A15 triniobium aluminide by GGA-PBEsol => ρ 7.481 g/cm3, mean distance to the closest neighbouring atom 2.645 Å, a 5.139 Å, avg. distance from Al to its 12 NNs 2.873 Å [experiment: density 7.3 g/cm³ (A15), a = 5.187 Å (experimental column of Table I)]
molybdenum ditelluride, ultrathin sheet, two layers, turned 180°, Te over a hollow by HSE06@PBE => ionization energy 4.97 eV
strontium manganite (P6_3/mmc, #194) by GGA-PBE => highest spin magnetic moment among all atomic sites 2.439 μB [experiment: SrMnO3 (cubic, Pm-3m): ordered moment 2.6 μB (for Mn, 77 K)]
ordered Al0.5Ga0.5Sb0.25As0.75 (R3m, #160) by SevenNet-0+D3(BJ) (machine-learned potential) => single-crystal elastic constant C44 18.54 GPa, highest Γ-point phonon frequency of the simulation cell 347.5 1/cm, νH 0.333, theoretical Vickers hardness (Hv, empirical model) 3.418 GPa, longitudinal acoustic velocity (polycrystalline average) 4.422 km/s, transverse elastic wave velocity in the polycrystal 2.214 km/s
Sb2SeTe2, sheet, two layers, parallel, Te over Sb by r²SCAN+D3(BJ) (remark: doubtful) => conduction band minimum below the vacuum level 4.87 eV
TiSnSe4 (I-4), 1 + 1 superlattice by GGA-PBEsol => ρ 4.758 g/cm3, mean distance to the closest neighbouring atom 2.420 Å, a 5.638 Å, c-axis lattice parameter 10.60 Å, avg. distance from Sn to its 4 NNs 2.561 Å, avg. distance from Ti to its 4 NNs 2.392 Å
ordered In0.5Ga0.5S0.5Se0.5, ultrathin sheet, two layers, parallel, Se over a hollow by r2SCAN meta-GGA (remark: doubtful) => conduction band minimum below the vacuum level 4.80 eV
Fe4Sb2TeSe (P-6m2), 2 + 2 superlattice by GGA-PBEsol => total magnetic moment per atom 0.63 μB per atom